First-principles data

r²SCAN predicts that trigonal LiGdCu$_2$Sb$_2$ in P$\bar{3}$m1, No. 164 (remark: the magnetic order is undecided) has a maximum magnetic moment on an individual atom of 7.05 Bohr magnetons, a volume magnetization μ$_{0M}$ of 0.69 T, an absolute DOS spin polarization at E$_F$ of 66 % and a FM stabilisation energy against the most favourable competing order of 3 meV per magnetic atom.

r²SCAN gives orthorhombic BaAu$_5$Ga$_3$ in Cmcm, No. 63 a V/N of 21.0 Å3/atom.

r²SCAN gives rhombohedral Ru$_5$Ir$_4$ in R$\bar{3}$m, No. 166 a bulk modulus B$_0$ of 358 GPa.

GGA-PBEsol gives tetragonal W$_2$CuAl$_5$ in P$\bar{4}$m2, No. 115 a bulk modulus B$_0$ of 164 GPa.

HSE gives orthorhombic Pb$_8$HfTi$_7$O$_{32}$ in Fmm2, No. 42 a V/N of 12.1 Å3/atom.

Experimentally, ZnGa2Te4 (I-4) has a density of 5.67 g/cm³ (defect chalcopyrite, structure uncertain). r²SCAN+rVV10 predicts that defect chalcopyrite zinc gallium telluride has a crystallographic density D$_x$ of 5.64 g/cm3, an E$_{hull}$ (compound itself excluded from the hull) of -17 meV/atom and an E$_{coh}$ of 2.98 eV atom⁻¹.

HSE predicts that orthorhombic Zn$_2$SnGeN$_4$ in Pmn2$_1$, No. 31 has a ΔH$_f$ of -0.11 eV atom⁻¹.

HSE predicts that cubic calcium metatantalate (CaTa$_2$O$_6$) in Pm$\bar{3}$, No. 200 has an n-type Fermi surface complexity factor N$_v$*K* from HSE06 of 2.2, a HSE06 conduction-band effective mass in the light-mass direction of 0.57 m_0, a m$_e$* (HSE06, heaviest direction) of 0.57 m_0, a minimum same-k energy spacing from the lowest conduction band to the next near the conduction band minimum in HSE06 of 0.00 eV, an assured electron complexity factor (HSE06) of 2.2 and an assured m*$_{DOS}$,e (HSE06) of 0.97 m_0.

r²SCAN gives the (031) surface plane of orthorhombic scandium monoxide (ScO) in Pmmn, No. 59 (remark: on (031), with the saddle 0.17 eV below the gas) a kinetic barrier to dissociative adsorption of H$_2$ gas with the r2SCAN meta-GGA of 0 eV.

r²SCAN+rVV10 predicts that the (11$\bar{1}$) surface plane of monoclinic Zn$_2$Sn$_2$AsP$_3$ in C2, No. 5 has an electron affinity (semilocal DFT) of 4.22 eV and an E$_{vac}$ − E$_{VBM}$ (semilocal DFT) of 5.25 eV.

r²SCAN predicts that a neutral Mg vacancy in Mg3Rh2Cd3 in R3m (Mg-rich) has a formation energy E$_f$ of -0.06 eV.

r²SCAN gives orthorhombic Sr$_2$Ni$_9$Sb in Cmmm, No. 65 a crystallographic density D$_x$ of 7.62 g/cm3, an E$_{hull}$ (compound itself excluded from the hull) of 202 meV/atom, an E$_{coh}$ of 4.07 eV atom⁻¹ and a density of states at the Fermi energy of 0.75 per eV per atom.

r²SCAN+rVV10 predicts that orthorhombic Sr$_3$NiZn$_2$ in Pnma, No. 62 has a V/N of 29.3 Å3/atom.

r²SCAN gives SrLaMgRuO6 in P21 a ΔH$_f$ of -2.69 eV atom⁻¹.

DD-RSH-CAM with spin-orbit coupling gives C4N4Te in P212121 a calculated bandgap difference (lowest direct − fundamental, DD-RSH-CAM) of 0.00 eV.

r²SCAN gives the (130) surface of Sc4AsS2 in Cmcm a surface energy of 0.90 J/m².

r²SCAN gives cubic ZnTa$_2$N$_4$ in Fd$\bar{3}$m, No. 227 a net magnetic moment μ of 0.00 μB/atom.

evGW0 from r²SCAN gives the barium titanium nitride BaTiN₂ in P4/nmm a minimum direct band gap (evGW0) of 2.13 eV.

r²SCAN predicts that SrBe3O4 in P-62c has a ΔH$_f$ of -2.99 eV atom⁻¹.

r²SCAN+rVV10 gives monoclinic CrBr$_2$Cl in C2/m, No. 12 a G-modulus of 12 GPa and a Young's modulus E of 31 GPa.

HSE predicts that Hg16Cd15ReO16Se16 in P1 has a calculated energy band gap of 0.00 eV.

r²SCAN predicts that the (112) surface plane of orthorhombic V$_{12}$Ga$_3$Ge in Pmmm, No. 47 has a surface energy of 2.32 J/m².

r²SCAN predicts that trigonal Zr$_9$C$_4$O$_2$ in P$\bar{3}$c1, No. 165 has a ΔH$_f$ of -1.28 eV atom⁻¹.

When Na2CO3 (C2/m) is measured, the volume is 11.39 Å³/atom (110 K, diffraction). r²SCAN+rVV10 predicts that alpha-sodium carbonate has a V/N of 11.7 Å3/atom.